Computed values

- Cu3Al (P63/mmc, No. 194): LDA (remark: doubtful: it includes the strain energy of another functional's geometry) formation energy -0.20 eV/atom; vs measured: Cu3Al (phase not stated): formation enthalpy -16.8 kcal/mol, or -0.182 eV/atom (298 K)
- Ti3Se2S4 (C2/m, No. 12), P = 2 GPa: r2SCAN+D3(BJ) lattice constant a 5.921 Å, lattice constant b 10.25 Å, lattice constant c 5.654 Å, density 4.158 g/cm³, mean distance to the nearest neighbour 2.424 Å, shortest distance from Se to its first shell of neighbours 2.516 Å
- tricalcium tungstate (C2/m, No. 12): HSEsol calculated band gap 4.66 eV; vs measured: Ca3WO6 (P21/c): band gap 3.6 eV (powder, diffuse reflectance)
- KNaPH (P3m1): HSE06 mean electron effective mass 0.29 m_e
- SnSi7 (P-4m2, No. 115), (001) in-plane biaxial strain of -1%: PBEsol (remark: doubtful: the gap is so narrow that the bands may be crossed or inverted) calculated band gap 0.13 eV
- Mg3ZnO4 (Pmmm, No. 47), P = 4 GPa: r2SCAN volume 9.2 Å³/atom
- KRb2Cu3AsP (R3m, No. 160): r2SCAN+D3(BJ)-ATM mean electron effective mass 0.46 m_e
- Ni2CuAl (I4/mmm, No. 139), (001) in-plane biaxial strain of +0.5%: PBEsol calculated band gap 0.00 eV